PET-MAD-S 1.6 (machine-learned potential) run on ZnLiN (No. 216), at p = 10 GPa finished: V/N = 9.0 A^3/atom [experimental value: ZnLiN (F-43m) at ambient pressure: volume 9.67 Å³/atom (diffraction)]
PBE run on CuAgSb2 (No. 164) finished: V/N = 22.6 A^3/atom
PBEsol run on zinc-blende SiC, at p = 6 GPa finished: V/N = 10.1 A^3/atom [experimental value: SiC (F-43m) at ambient pressure: volume 10.35 Å³/atom (diffraction)]
PET-OMat-S (machine-learned potential) run on zinc-blende AlSb, +3% biaxial strain parallel to (001) finished: V/N = 31.1 A^3/atom [experimental value: unstrained AlSb (F-43m): volume 28.86 Å³/atom (diffraction)]